Cd1 Te1 | HSE06 | volume 35.5 Å3/atom; vs expt.: volume 34.01 Å³/atom (diffraction)
K2NiF4-type Ca2SiO4 (space group I4/mmm) | HSE06 | lattice contribution to the a-axis thermal conductivity at 300 K (HSE06 + BTE) 16.85 W/mK | κL along b at 300 K (BTE, HSE06) 16.85 W/mK | BTE-predicted c-direction phonon thermal conductivity κph at 300 K in HSE06 12.28 W/mK | thermal-conductivity-weighted median phonon mean free path at 300 K from HSE06 BTE calculations 32.6 nm | average isotopically pure lattice thermal conductivity at 300 K (BTE, HSE06) 15.52 W/mK | HSE06-BTE ratio of four-phonon to total scattering for heat-conducting modes at T = 300 K 7.8 %
La3Mo2O10 (space group P1) | HSE06, on the structure from r²SCAN+U, of the electrons alone, at long wavelengths | birefringence magnitude 0.109 | refraction index 2.099
B2 C2 Ca1 (space group I4/mcm, No. 140) | HSE06, without spin-orbit coupling | computed energy gap of the photodiode's absorbing layer 0.98 eV